1. B6 P1 in R3̄m: r2SCAN (remark: doubtful) hole mass (harmonic mean over directions) 0.585 m_e
2. Mg4ZnSSeTe3 in Cm: r2SCAN (remark: without LO-TO splitting) highest zone-center phonon 339 cm-1
3. 2H-SnS₂: rVV10 volume 24 Å³/atom
4. Ga3 In4 Sb7 in R3m: PET-OMAD-S (machine-learned potential) (remark: without LO-TO splitting) highest zone-center phonon 207 cm-1
5. ordered In₀.₂₅Ga₀.₇₅P₀.₇₅Sb₀.₂₅ in P3m1, (112̄0) in-plane biaxial strain of +0.8%: HSEsol+SOC energy relative to the unstrained cell 1.545 meV/atom, mean in-plane stress, positive in tension 1.321 GPa
6. Cr3 V2 in I4/mmm: r2SCAN volume 12 Å³/atom
7. Be1 Mg3 S4 in Cm: r2SCAN (remark: doubtful) electron effective mass 0.48 m_e
8. Li1 Nb3 O8 in Cm: optB86b-vdW (remark: doubtful: it includes the strain energy of another functional's geometry) formation energy -2.6 eV/atom
9. Ni1 Te1 W1 in P3m1: rVV10 elastic constant C13 65.71 GPa, elastic constant C33 171.6 GPa, elastic constant C44 10.42 GPa, Poisson's ratio (Hill average) 0.375, longitudinal speed of sound in a polycrystal 3.220 km/s
10. Cu1 Ga1 Ir1 Pd1 in F4̄3m, under 2.5 GPa: PBEsol theoretical band gap 0.0 eV
11. Ba1 In5 in P6/mmm: HSE06 theoretical band gap 0.0 eV
12. ordered In₀.₂₅Ga₀.₇₅N in P4̄3m, +2% [110] uniaxial strain, lateral dimensions fixed: r2SCAN energy relative to the unstrained cell 4.784 meV/atom, uniaxial stress, positive in tension 6.320 GPa
13. Al1 Lu1 in Pm3̄m: r²SCAN+SOC theoretical band gap 0.0 eV
14. F2 H1 K1 in R3̄m: SevenNet-l3i5 (machine-learned potential) volume 18 Å³/atom [measured: F2 H1 K1 (I4/mcm): volume 13.68 Å³/atom (diffraction)]
15. Ag1 In1 Sb1 in Fmmm: HSE06 theoretical band gap 0.0 eV
16. Bi2 O6 Te1 in Ccce: EV93 mean electronic relative permittivity 5.559, long-wavelength refractive index (mean over directions) 2.358